Simulation summary

WC run on tetragonal Mo1 Nb1 Si4 [P4/mmm, #123] finished: energy of formation = -0.54 eV/atom
MACE-MPA-0 (machine-learned potential) run on cubic Al2 Ir1 Pt1 [Fm-3m, #225] (remark: doubtful: the cell is unstable against strain in DFT) finished: elastic constant C11 = 175.1 GPa, elastic constant C12 = 241.0 GPa, elastic constant C44 = 86.89 GPa
vdW-DF2 run on FrKCl2 [R-3m] (remark: without LO-TO splitting) finished: top optical phonon = 146 cm-1
PBEsol+SOC run on cubic Ag3 K1 Se4 Sn1 [P-43m, #215] finished: mean electron mass = 0.20 m_e
GGA-PBEsol run on tetragonal Cd3 Co2 Ni1 [P4/mmm, #123], on the lattice of NiCo2Al3 finished: net moment = 0.07 μB/atom
PET-OMat-S (machine-learned potential) run on Ag3TaTe4 [P-43m] finished: shear modulus (Hill average) = 6.86 GPa, Young's modulus (Hill average) = 18.20 GPa, elastic constant C11 = 30.75 GPa, elastic constant C12 = 10.79 GPa, elastic constant C44 = 5.32 GPa, Poisson's ratio (Hill average) = 0.326
GGA-PBEsol run on TiNi2As2 [P-3m1] (remark: without LO-TO splitting) finished: top optical phonon = 293 cm-1
N12 run on orthorhombic Al2 Ni1 Ti1 [Cmcm, #63], on the lattice of ScNiAl2 finished: density of states within about 0.2 eV of the Fermi level = 0.733 states/eV per atom
r²SCAN run on rhombohedral ordered CdS0.2Te0.8 [R3m, #160], -0.8% uniaxial strain along [1-100] (remark: without LO-TO splitting) finished: top optical phonon = 268 cm-1
mBEEF run on tetragonal Ni1 Si2 Y1 Zn1 [I-4m2, #119] finished: volume = 15.6 Å³/atom
r²SCAN-L run on GeClBr [C2/m] finished: calculated band gap = 2.63 eV
GGA-PBEsol run on tetragonal Mg2 Ru1 Sc2 [I4/mmm, #139] (remark: without LO-TO splitting) finished: top optical phonon = 298 cm-1
mBEEF run on InO [I4/mmm], at 8 GPa finished: volume = 17.1 Å³/atom
optB88-vdW run on orthorhombic Ag1 In2 Zn1 [Amm2, #38] finished: calculated band gap = 0.00 eV
r²SCAN run on tetragonal Cd1 Ni2 Zr1 [P4/mmm, #123] finished: energy of formation = -0.21 eV/atom
GGA-PBEsol run on SrPtPdGa2 [I-4m2] (remark: without LO-TO splitting) finished: top optical phonon = 213 cm-1
r²SCAN+D3(BJ)+SOC run on rhombohedral As2 Sc3 [R-3m, #166] finished: volume = 22.4 Å³/atom; vs measured: As2 Sc3 (Pnma): volume 20.49 Å³/atom (diffraction)
PET-OMat-S (machine-learned potential) run on orthorhombic N1 Ni1 Si2 Sr1 Zn1 [F222, #22] finished: highest zone-centre vibration of the computed cell = 983.8 cm⁻¹, energy of mixing from SrNi2Si2N and SrZn2Si2N in the I4/mmm structure = 20.82 meV/atom
r²SCAN run on orthorhombic Ca1 Pt2 Sr1 Zn1 [Imm2, #44] finished: lowest optical phonon at the zone centre (negative if imaginary) = 84.07 cm⁻¹
BEEF-vdW run on rhombohedral Ba2 Co1 Sn1 [R3m, #160] finished: net moment = 0.16 μB/atom
r²SCAN run on monoclinic Ag6 Ca1 In2 Sr3 [Pm, #6] finished: mean distance from Sr to its 16 nearest neighbours = 3.608 Å, mean distance from Ca to its 16 nearest neighbours = 3.567 Å
MS-B86bl run on monoclinic P2 S1 Se3 Zr4 [Pm, #6], -2.25% uniaxial strain along [100], other dimensions held (remark: doubtful) finished: density of states within about 0.2 eV of the Fermi level = 0.324 states/eV per atom
GGA-PBEsol run on triclinic Al1 Ca1 Ga3 O7 [P1, #1], +2% uniaxial strain along [010], other dimensions held finished: calculated smallest direct gap = 2.879 eV
r²SCAN+rVV10 run on CoCu8 [I4/mmm], on the lattice of CoNi8 finished: net moment = 0.19 μB/atom
r²SCAN run on Ga4AlP4As [I-4m2] (remark: doubtful) finished: mean electron mass = 0.36 m_e
HSE run on Sr2SnO2SeS [Cm], -1% biaxial strain in the (100) plane finished: calculated band gap = 3.12 eV
r²SCAN run on trigonal Al1 Ga4 Sb6 Sc1 [P3m1, #156] (remark: doubtful) finished: mean electron mass = 0.32 m_e
r²SCAN run on tetragonal As4 Cu1 Ti2 [P-4m2, #115] finished: energy of formation = -0.53 eV/atom
r²SCAN run on tetragonal Ru1 Ta5 [P4/mmm, #123] finished: resistivity times mean free path, ρλ (along c) = 20.30 10⁻¹⁶ Ω m²
r²SCAN run on cubic Co1 Si1 Sn1 [F-43m, #216] finished: density = 7.162 g/cm³, mean distance to the nearest neighbour = 2.493 Å, lattice constant a = 5.757 Å, mean distance from the Sn site to its 4 nearest neighbours = 2.493 Å
GGA-PBEsol run on rhombohedral C1 Hf2 Te1 [R-3m, #166] (remark: without LO-TO splitting) finished: top optical phonon = 553 cm-1
vdW-DF2 run on W3TiN4 [P3m1] (remark: doubtful: it includes the strain energy of another functional's geometry) finished: energy of formation = -0.55 eV/atom